DFT results

Crystal & Space group & System & Theory & Result & measured \\
\hline
Yb5Pt3 & P63/mcm & - & DFT-r2SCAN & volume 23.6 Å³ per atom & - \\
SrMnCuP$_2$ & P3m1, No. 156 & - & DFT-r2SCAN & volume 19.7 Å³ per atom & - \\
HgGaAlTe4 & I-4 & - & r²SCAN+rVV10 & density 6.00 g/cm³; energy above competing phases 0 meV/atom; cohesive energy 2.91 eV/atom & - \\
YUPb6 & P4/mmm & - & DFT-r2SCAN & formation energy -0.25 eV per atom & - \\
Ac$_2$AuAl & Fm-3m, No. 225 & - & DFT-r2SCAN & net magnetic moment 0.00 μB per atom & - \\
calcium bromide chloride & P2/m, No. 10 & - & DFT-PBE & net magnetic moment 0.00 μB per atom & - \\
brucite MDH & - & - & r²SCAN+rVV10 & net magnetic moment 0.00 μB per atom & - \\
Y$_3$Th$_3$O$_4$Te$_{10}$ & Amm2, No. 38 & - & r²SCAN+rVV10 & volume 24.7 Å³ per atom & - \\
Ag$_2$SnTe$_2$ & P4/nmm, No. 129 & - & HSEsol & volume 25.3 Å³ per atom & - \\
caesium tetrachloromercurate & Ama2, No. 40 & - & r²SCAN+rVV10 & density 4.02 g/cm³; energy above competing phases 40 meV/atom; cohesive energy 2.78 eV/atom & - \\
Al$_2$VO$_4$ & Imma, No. 74 & - & DFT-PBE & density 3.98 g/cm³; energy above competing phases 227 meV/atom; cohesive energy 6.00 eV/atom & - \\
CsCu3ZrS4 & C2221 & - & r²SCAN+rVV10 & net magnetic moment 0.00 μB per atom & - \\
AlB$_4$O$_6$N & P6$_3$mc, No. 186 & - & DFT-HSE06 & calculated band gap 9.66 eV & - \\
CaFeF$_5$ & C2/c, No. 15 & compare: mixture & DFT-PBEsol & volume in PBEsol 14.40 Å³ per atom; formation energy in PBEsol -2.901 eV per atom; largest moment on an atom in PBEsol 3.81 μB & CaFeF5 (P21/c): volume = 14.11 Å³/atom (diffraction) \\
anhydrous magnesium chloride & Pbcn, No. 60 & - & vdW-DF-cx & density 2.47 g/cm³; energy above competing phases 31 meV/atom & MgCl2 (hexagonal, R-3m): density = 2.32 g/cm³ (298 K) \\
La2ScNbO7 & Imma & - & DFT-r2SCAN & net magnetic moment 0.00 μB per atom & - \\
CsAg2TaS4 & Ama2 & - & DFT-HSE06 & calculated least direct gap 3.19 eV & - \\
Mn$_2$InAsTe & I4mm, No. 107 & - & DFT-HSE06 & calculated band gap 0.96 eV & - \\
IrO(OH) & R3m, No. 160 & - & DFT-r2SCAN & density 9.84 g/cm³; energy above competing phases 151 meV/atom; cohesive energy 4.56 eV/atom & - \\
MgGaBiTe & Pmm2, No. 25 & - & r²SCAN+rVV10 & density 5.51 g/cm³; cohesive energy 2.93 eV/atom & - \\
UIrCP & P4/nmm, No. 129 & - & DFT-r2SCAN & density 12.79 g/cm³; energy above competing phases 294 meV/atom; cohesive energy 6.44 eV/atom; states at Fermi level 0.89 per eV per atom & - \\
Rb10Li4Fe5O20 & Cmc21 & - & r²SCAN+U & density 3.73 g/cm³; energy above competing phases 43 meV/atom & - \\
titanium nitride fluoride & P4/nmm, No. 129 & - & DFT-HSE06 & net magnetic moment 0.00 μB per atom & - \\
SmAg₂Ge₂ & No. 139 & - & DFT-r2SCAN & density 8.50 g/cm³; energy above competing phases -3 meV/atom; states at Fermi level 0.20 per eV per atom & - \\